MoNbS2Se2 (space group P-6m2, #187) by rev-vdW-DF2 -> length of lattice vector a 3.314 Å, cell length c 12.49 Å, density 5.745 g/cc, mean nearest-neighbour distance 2.508 Å, distance from niobium to the closest atom in its first coordination shell 2.475 Å, longest Nb–neighbour distance in the first coordination sphere 2.475 Å
SnGe (space group P3m1, #156) by r2SCAN -> length of lattice vector a 4.333 Å, cell length c 21.42 Å, density 5.475 g/cc, mean nearest-neighbour distance 2.613 Å, minimum Sn–neighbor distance d_min 2.650 Å
monoclinic InVO4 (space group C2/m) by PBEsol -> length of lattice vector a 10.32 Å, unit-cell edge length b 9.437 Å, cell length c 7.066 Å, density 4.590 g/cc, mean nearest-neighbour distance 1.773 Å, β (conventional cell) 104.9 deg; vs measured: a = 10.271, b = 9.403, c = 7.038 Å (powder X-ray diffraction, on the paper's own axes); InVO4 (phase not stated): density 4.61 g/cm³ (crystalline phase)
AlCuTe2 (space group P3m1, #156) by PBEsol -> length of lattice vector a 4.236 Å, cell length c 6.963 Å, density 5.304 g/cc, mean nearest-neighbour distance 2.550 Å, distance from tellurium to the closest atom in its first coordination shell 2.518 Å, longest Te–neighbour distance in the first coordination sphere 2.724 Å; vs measured: AlCuTe2 (chalcopyrite, I-42d): density 5.5 g/cm³
ZrHfO4 (space group Pmmn, #59) by PBEsol -> length of lattice vector a 3.576 Å, unit-cell edge length b 3.576 Å, cell length c 10.34 Å, density 8.381 g/cc, mean nearest-neighbour distance 2.067 Å, minimum Zr–neighbor distance d_min 2.070 Å
cubic GeTe (space group Fm-3m) by PBEsol -> length of lattice vector a 5.902 Å, density 6.469 g/cc, mean nearest-neighbour distance 2.951 Å; vs measured: a = 6.01 Å (β, rock-salt, high-temperature phase, stable above 630-700 K), density 6.16 g/cm³ (cubic, 298 K)
Ir2Sr3S7 (space group C2/m, #12) by PBEsol -> length of lattice vector a 6.307 Å, unit-cell edge length b 6.368 Å, cell length c 12.81 Å, density 5.786 g/cc, mean nearest-neighbour distance 2.515 Å, β (conventional cell) 103.5 deg
HfSiC2 (space group R3m, #160) by PBE -> length of lattice vector a 3.318 Å, cell length c 16.82 Å, density 7.160 g/cc, mean nearest-neighbour distance 1.978 Å, distance from silicon to the closest atom in its first coordination shell 1.897 Å, longest Si–neighbour distance in the first coordination sphere 2.002 Å
Zr2Cu (space group I4/mmm, #139) by r2SCAN -> length of lattice vector a 3.217 Å, cell length c 11.20 Å, density 7.048 g/cc, mean nearest-neighbour distance 2.853 Å; vs measured: a = 3.22, c = 11.183 Å (C11b)
Ni2GeSi (space group Pmm2, #25), [100] axis strained uniaxially by +1.6% by PBE -> length of lattice vector a 3.141 Å, unit-cell edge length b 3.337 Å, cell length c 4.800 Å, density 7.197 g/cc, mean nearest-neighbour distance 2.367 Å, distance from silicon to the closest atom in its first coordination shell 2.336 Å
FeBiO3 (space group R3c, #161), -0.5% (0001) biaxial strain by PBEsol (remark: not the ground state) -> length of lattice vector a 5.432 Å, cell length c 13.45 Å, density 9.070 g/cc, mean nearest-neighbour distance 2.026 Å, distance from bismuth to the closest atom in its first coordination shell 2.371 Å, longest Bi–neighbour distance in the first coordination sphere 2.430 Å; vs measured: unstrained FeBiO3 (R3c): density 8.37 g/cm³; unstrained FeBiO3 (R3c): a = 5.575, c = 13.865 Å (polycrystal, 300 K, time-of-flight neutron diffraction)
Zr2Si3C3Sn2 (space group P3m1, #156), at 4 gigapascals by r2SCAN -> length of lattice vector a 3.164 Å, cell length c 18.48 Å, density 5.599 g/cc, mean nearest-neighbour distance 2.121 Å, distance from silicon to the closest atom in its first coordination shell 1.806 Å, longest Si–neighbour distance in the first coordination sphere 1.935 Å
SrSe (space group Fm-3m, #225) by LDA -> length of lattice vector a 6.135 Å, density 4.793 g/cc, mean nearest-neighbour distance 3.067 Å, distance from strontium to the closest atom in its first coordination shell 3.067 Å, longest Sr–neighbour distance in the first coordination sphere 3.067 Å; vs measured: a = 6.246 Å (rock salt), density 4.54 g/cm³
ZrHfPb2O6 (space group P4/mmm, #123) by PBE -> length of lattice vector a 4.169 Å, cell length c 8.342 Å, density 8.932 g/cc, mean nearest-neighbour distance 2.252 Å, distance from oxygen to the closest atom in its first coordination shell 2.071 Å, longest O–neighbour distance in the first coordination sphere 2.100 Å
Sn2Ni3Mn3 (space group Amm2, #38) by PBEsol -> length of lattice vector a 4.201 Å, unit-cell edge length b 5.337 Å, cell length c 9.336 Å, density 9.176 g/cc, mean nearest-neighbour distance 2.506 Å, distance from nickel to the closest atom in its first coordination shell 2.480 Å
perovskite MoSrO3 (space group Pm-3m, #221), at 2 gigapascals by PBEsol -> length of lattice vector a 3.937 Å, density 6.302 g/cc, mean nearest-neighbour distance 2.131 Å, avg. NN distance at the Sr site (12 neighbors) 2.784 Å; vs measured: MoSrO3 (Pm-3m) at ambient pressure: a = 3.974 Å (powder diffraction database); MoSrO3 (cubic perovskite, Pm-3m) at ambient pressure: density 6.127 g/cm³ (theoretical density)
ReW3V4Zr4 (space group C2/m, #12), [100] axis strained uniaxially by -2% by PBE -> length of lattice vector a 9.000 Å, unit-cell edge length b 5.346 Å, cell length c 9.158 Å, density 10.39 g/cc, mean nearest-neighbour distance 2.763 Å, distance from rhenium to the closest atom in its first coordination shell 2.636 Å
FeCoV2O6 (space group P-1) by PBE+U -> length of lattice vector a 5.064 Å, unit-cell edge length b 5.164 Å, cell length c 5.848 Å
Ni2PdFe2Mn (space group Cm, #8), -1.2% (001) biaxial strain by PBEsol -> length of lattice vector a 7.937 Å, unit-cell edge length b 3.595 Å, cell length c 5.162 Å, density 9.209 g/cc, mean nearest-neighbour distance 2.469 Å, distance from palladium to the closest atom in its first coordination shell 2.549 Å
Ni9Fe2Mn (space group Cmmm, #65), at 9 gigapascals by PBEsol -> length of lattice vector a 4.885 Å, unit-cell edge length b 14.65 Å, cell length c 3.451 Å, density 9.343 g/cc, mean nearest-neighbour distance 2.428 Å, distance from manganese to the closest atom in its first coordination shell 2.442 Å
Ta2Nb4AsP5 (space group Cm), +0.5% uniaxial strain along [001] by PBE -> length of lattice vector a 11.94 Å, unit-cell edge length b 3.346 Å, cell length c 10.18 Å, density 8.205 g/cc, mean nearest-neighbour distance 2.546 Å, distance from phosphorus to the closest atom in its first coordination shell 2.533 Å
BiV3Sb (space group R-3m, #166), +0.5% (0001) biaxial strain by r2SCAN -> length of lattice vector a 5.643 Å, cell length c 19.99 Å, density 8.738 g/cc, mean nearest-neighbour distance 2.687 Å, distance from antimony to the closest atom in its first coordination shell 2.752 Å, longest Sb–neighbour distance in the first coordination sphere 2.787 Å
Mo2WZrN4 (space group P-3m1, #164), -0.5% (11-20) biaxial strain by PBE -> length of lattice vector a 2.897 Å, cell length c 11.55 Å, density 10.30 g/cc, mean nearest-neighbour distance 2.182 Å, distance from nitrogen to the closest atom in its first coordination shell 2.156 Å, longest N–neighbour distance in the first coordination sphere 2.301 Å
In3As2Sb (space group Imm2, #44), [100] axis strained uniaxially by -3% by PBE -> length of lattice vector a 4.351 Å, unit-cell edge length b 13.46 Å, cell length c 6.425 Å, density 5.440 g/cc, mean nearest-neighbour distance 2.704 Å, distance from antimony to the closest atom in its first coordination shell 2.815 Å